{"formula": "SrHg2InBi", "sg": "C2/m", "case": "+2% biaxial strain in the (010) plane", "xc": "r2SCAN", "lattice constant a [Å]": 13.06, "lattice constant b [Å]": 5.035, "length of lattice vector c [Å]": 10.41, "crystallographic density Dx [g/cm3]": 9.011, "average distance from each atom to its closest neighbor [Å]": 3.009, "smallest first-neighbour distance of strontium [Å]": 3.382}
{"formula": "Au2SnSb", "sg": "Pmc2_1", "xc": "PBEsol", "lattice constant a [Å]": 3.900, "lattice constant b [Å]": 4.125, "length of lattice vector c [Å]": 10.82, "crystallographic density Dx [g/cm3]": 12.10, "average distance from each atom to its closest neighbor [Å]": 2.808}
{"formula": "Nb4ZrC4", "sg": "I4/m", "xc": "r2SCAN", "lattice constant a [Å]": 7.191, "length of lattice vector c [Å]": 4.466, "crystallographic density Dx [g/cm3]": 7.347, "average distance from each atom to its closest neighbor [Å]": 2.130}
{"formula": "Ti2PSe2", "sg": "R-3m", "xc": "rev-vdW-DF2", "lattice constant a [Å]": 3.507, "length of lattice vector c [Å]": 26.61, "crystallographic density Dx [g/cm3]": 5.004, "average distance from each atom to its closest neighbor [Å]": 2.507}
{"formula": "BeTl2GeTe4", "sg": "I-42m", "case": "I-42m order with 100% unlike pairs", "xc": "r2SCAN", "lattice constant a [Å]": 8.555, "length of lattice vector c [Å]": 6.670, "crystallographic density Dx [g/cm3]": 6.809, "average distance from each atom to its closest neighbor [Å]": 2.729}
{"formula": "LiBiO2", "sg": "P4/nmm", "xc": "HSE06+D3", "lattice constant a [Å]": 3.417, "length of lattice vector c [Å]": 9.481, "crystallographic density Dx [g/cm3]": 7.436, "average distance from each atom to its closest neighbor [Å]": 2.073}
{"formula": "RuIr3Co4", "sg": "C2/m", "case": "spins parallel", "xc": "PBEsol", "lattice constant a [Å]": 16.59, "lattice constant b [Å]": 2.620, "length of lattice vector c [Å]": 4.538, "crystallographic density Dx [g/cm3]": 15.45, "average distance from each atom to its closest neighbor [Å]": 2.550}
{"formula": "Zr4RuAlC2", "sg": "P-6m2", "xc": "r2SCAN", "lattice constant a [Å]": 3.282, "length of lattice vector c [Å]": 14.13, "crystallographic density Dx [g/cm3]": 6.510, "average distance from each atom to its closest neighbor [Å]": 2.452}
{"formula": "Ca2MnGeSi2", "sg": "Fddd", "xc": "PBE", "lattice constant a [Å]": 8.356, "lattice constant b [Å]": 14.43, "length of lattice vector c [Å]": 17.12}
{"formula": "TaNbCN", "sg": "R-3m", "case": "+3.6% uniaxial strain along [0001]", "xc": "r2SCAN", "lattice constant a [Å]": 3.120, "length of lattice vector c [Å]": 32.01, "crystallographic density Dx [g/cm3]": 11.07, "average distance from each atom to its closest neighbor [Å]": 2.203, "smallest first-neighbour distance of tantalum [Å]": 2.154, "longest Ta bond length in the first coordination shell [Å]": 2.319}
{"formula": "NbNi2", "sg": "Fd-3m", "xc": "r2SCAN", "lattice constant a [Å]": 6.730, "crystallographic density Dx [g/cm3]": 9.164, "average distance from each atom to its closest neighbor [Å]": 2.516}
{"formula": "Sn3Ge12Pb", "sg": "P3m1", "case": "-1% uniaxial strain along [11-20]", "xc": "r2SCAN", "lattice constant a [Å]": 4.189, "length of lattice vector c [Å]": 27.58, "crystallographic density Dx [g/cm3]": 5.726, "average distance from each atom to its closest neighbor [Å]": 2.522, "smallest first-neighbour distance of lead [Å]": 2.645, "longest Pb bond length in the first coordination shell [Å]": 2.700}
{"formula": "PdNi5Te6Se2", "sg": "R3m", "case": "at 1.5 GPa", "xc": "r2SCAN", "lattice constant a [Å]": 7.384, "length of lattice vector c [Å]": 18.52, "crystallographic density Dx [g/cm3]": 7.541, "average distance from each atom to its closest neighbor [Å]": 2.451, "smallest first-neighbour distance of palladium [Å]": 2.431, "longest Pd bond length in the first coordination shell [Å]": 2.562}
{"formula": "MoNi2", "sg": "P6/mmm", "xc": "r2SCAN", "lattice constant a [Å]": 4.069, "length of lattice vector c [Å]": 2.513, "crystallographic density Dx [g/cm3]": 9.832, "average distance from each atom to its closest neighbor [Å]": 2.404}
{"formula": "C8H18N4O6", "sg": "P21/c", "xc": "r²SCAN+D3(BJ)", "lattice constant a [Å]": 7.711, "lattice constant b [Å]": 6.346, "length of lattice vector c [Å]": 12.95, "crystallographic density Dx [g/cm3]": 1.520, "average distance from each atom to its closest neighbor [Å]": 1.127, "angle between the a and c axes of the conventional cell [deg]": 113.5, "measured": "a = 7.74, b = 6.44, c = 13.54 Å (150 K, neutron diffraction structure, on the paper's own axes)"}
{"formula": "LiScZrCoCu2Al3", "sg": "Pm", "xc": "r2SCAN", "lattice constant a [Å]": 6.336, "lattice constant b [Å]": 3.902, "length of lattice vector c [Å]": 6.415, "crystallographic density Dx [g/cm3]": 4.817, "average distance from each atom to its closest neighbor [Å]": 2.526, "angle between the a and c axes of the conventional cell [deg]": 117.0}
{"formula": "CuIn6Sb2", "sg": "P-62m", "case": "P-62m order with 50% unlike pairs", "xc": "r2SCAN", "lattice constant a [Å]": 7.841, "length of lattice vector c [Å]": 4.317, "crystallographic density Dx [g/cm3]": 7.195, "average distance from each atom to its closest neighbor [Å]": 2.916}
{"formula": "CoPd3Ni4", "sg": "I4/mmm", "xc": "PBEsol", "lattice constant a [Å]": 3.684, "length of lattice vector c [Å]": 14.25, "crystallographic density Dx [g/cm3]": 10.53, "average distance from each atom to its closest neighbor [Å]": 2.538}
{"formula": "HfCl4", "sg": "P2/c", "case": "+2% biaxial strain in the (001) plane", "xc": "rev-vdW-DF2", "lattice constant a [Å]": 6.413, "lattice constant b [Å]": 7.500, "length of lattice vector c [Å]": 6.157, "crystallographic density Dx [g/cm3]": 3.818, "average distance from each atom to its closest neighbor [Å]": 2.381, "smallest first-neighbour distance of chlorine [Å]": 2.313, "measured": "HfCl4 (P2/c): a = 6.327, b = 7.377, c = 6.2 Å (diffraction, on the paper's own axes); unstrained HfCl4 (P2/c): density = 3.9 g/cm³"}
{"formula": "W2Mo2CrN5", "sg": "P3m1", "xc": "r2SCAN", "lattice constant a [Å]": 2.839, "length of lattice vector c [Å]": 28.09, "crystallographic density Dx [g/cm3]": 11.54, "average distance from each atom to its closest neighbor [Å]": 2.137, "smallest first-neighbour distance of nitrogen [Å]": 2.064, "longest N bond length in the first coordination shell [Å]": 2.226}
{"formula": "C6H2Ga2Cl2O4", "sg": "P-1", "xc": "HSE06+D3", "lattice constant a [Å]": 4.819, "lattice constant b [Å]": 6.120, "length of lattice vector c [Å]": 7.644, "crystallographic density Dx [g/cm3]": 2.705, "average distance from each atom to its closest neighbor [Å]": 1.437, "smallest first-neighbour distance of chlorine [Å]": 2.123}
{"formula": "Cr3Co", "sg": "Pm-3n", "xc": "PBEsol", "lattice constant a [Å]": 4.436, "crystallographic density Dx [g/cm3]": 8.177, "average distance from each atom to its closest neighbor [Å]": 2.283}
{"formula": "Ba5YC6", "sg": "C2/m", "xc": "PBEsol", "lattice constant a [Å]": 6.774, "lattice constant b [Å]": 12.04, "length of lattice vector c [Å]": 6.975, "crystallographic density Dx [g/cm3]": 5.285, "average distance from each atom to its closest neighbor [Å]": 2.577, "angle between the a and c axes of the conventional cell [deg]": 110.6}
{"formula": "WCl3Br", "sg": "C2/m", "xc": "r²SCAN+D3(BJ)", "lattice constant a [Å]": 12.13, "lattice constant b [Å]": 6.606, "length of lattice vector c [Å]": 8.008, "crystallographic density Dx [g/cm3]": 5.039, "average distance from each atom to its closest neighbor [Å]": 2.380, "angle between the a and c axes of the conventional cell [deg]": 130.5}